Formula & Symmetry & System & Functional & Remark & Result & experiment \\
\hline
trigonal ordered Mg$_{0.5}$Cd$_{0.5}$CaO$_2$ & P3m1, trigonal & - & PET-OMat-S (machine-learned potential) & - & modulus of rigidity (Hill average) 32.20 GPa; isotropic Young's modulus in the Voigt–Reuss–Hill (VRH) scheme 86.63 GPa; c$_{11}$ 119.7 GPa; c$_{12}$ 90.86 GPa; c$_{13}$ 61.48 GPa; c$_{33}$ 174.8 GPa & - \\
tetragonal CsTi$_2$CP & P4mm, tetragonal & - & PBEsol & - & frequency of the lowest Γ-point optical mode (negative values denote imaginary frequencies) 55.14 cm^-1 & - \\
MoReS$_4$ & - & sheet & LDA (VWN) & - & density of states N(E) averaged over approximately E$_F$ ± 0.2 eV 0.555 states/eV per atom & - \\
rock-salt ZrN & Fm-3m & +2.4% biaxial strain in the (001) plane, other dimensions held & PBEsol & without LO-TO splitting & highest optical phonon frequency at Γ 493 cm^-1 & - \\
tetragonal copper(II) sulfide & P4$_2$/mmc, tetragonal & - & PBE+D4 & - & volume per atom 17.7 A^3/atom & CuS (P63/mmc): volume = 16.96 Å³/atom (295 K, diffraction) \\
cubic GdCo$_2$ & F-43m, cubic & - & PBEsol & - & density of states N(E) averaged over approximately E$_F$ ± 0.2 eV 1.365 states/eV per atom; highest spin moment of any atom 6.776 μB & - \\
CsCuO2 & Cmcm & -1.5% biaxial strain in the (001) plane & TPSS & - & calculated lowest direct bandgap 1.346 eV & - \\
trigonal ordered Mg$_{0.25}$Zn$_{0.75}$S & P3m1, trigonal & +1% isotropic strain within the (0001) plane & MACE-MPA-0+D3(BJ) (machine-learned potential) & - & volume per atom 20.5 A^3/atom & - \\
orthorhombic Ti$_3$Pt$_2$CuAl$_6$ & Imm2, orthorhombic & under biaxial strain of +3% in the (010) plane, other dimensions fixed & PBE & - & density of states N(E) averaged over approximately E$_F$ ± 0.4 eV 0.547 states/eV per atom & - \\
tetragonal Co$_2$PtNi$_9$ & P4/mmm, tetragonal & - & MACE-MPA-0 (machine-learned potential) & - & frequency of the lowest Γ-point optical mode (negative values denote imaginary frequencies) 92.61 cm^-1 & - \\
Ti2NbVSi4 & Pmm2 & - & MS2 & - & density of states N(E) averaged over approximately E$_F$ ± 0.2 eV 0.567 states/eV per atom & - \\
CaMn2SbBi & P3m1 & -0.8% uniaxial strain along [11-20] & PBEsol & doubtful & density of states N(E) averaged over approximately E$_F$ ± 0.2 eV 0.337 states/eV per atom & - \\